First-principles data

We ran rVV10 on CoI2 [#12] and found that its magnetization M is 0.15 μ_B/atom. When ordered NiSi0.5Ge0.5 [#123] is calculated with GGA-PBE (remark: doubtful), the mean Fermi velocity ⟨vF⟩ is 5.538 10⁵ m/s. When KLaNb2O6 [#123] is calculated with MACE-MPA-0 (machine-learned potential), the modulus of rigidity (Hill average) is 65.32 GPa, the Young's modulus E in the Hill approximation is 174.4 GPa, the single-crystal elastic constant C11 is 311.2 GPa, the single-crystal elastic constant C12 is 99.53 GPa, the single-crystal elastic constant C13 is 106.7 GPa and the single-crystal elastic constant C33 is 338.3 GPa. We ran GLLB-SC on a sheet of MoO3 and found that its direction-averaged hole mass mh (harmonic mean) is 1.349 m₀. We ran GGA-PBEsol on Ca2BiTaO6 [#14] (at 8 GPa) and found that its maximum distance from Bi to its first-shell neighbors is 2.218 Å and its relative volume change is -6.070 %. We ran RPBE on RhCu3 [R-3m] and found that its electronic DOS in a window of about ±0.2 eV centered on the Fermi energy is 0.710 states/eV per atom and its mean Fermi velocity ⟨vF⟩ is 4.134 10⁵ m/s. When GdMn4B4 [#137] is calculated with PBE+U, the unit cell dimension a is 5.102 Å and the unit-cell parameter c is 7.181 Å. When La2Y2Lu2O9 [#156] (+2.4% uniaxial strain along [0001]) is calculated with GGA-PBE, the me* is 1.94 m₀. When Ba3SnTi2O9 [#38] is calculated with GGA-PBEsol (remark: doubtful), the direction-averaged hole mass mh (harmonic mean) is 1.168 m₀. When rhombohedral LaGaO3 is calculated with PET-OMAD-S+D3(BJ) (machine-learned potential), the cell volume per atom is 11.7 A^3/atom. In experiments on it, the volume is 11.91 Å³/atom (diffraction). We ran GGA-PBEsol on HfTaMoSi6 [#3] and found that its shortest Hf–X distance (X in the first shell) is 2.633 Å and its maximum distance from Hf to its first-shell neighbors is 2.828 Å. When NbS2F [#38] is calculated with vdW-DF-cx, the calculated electronic band gap is 0.00 eV.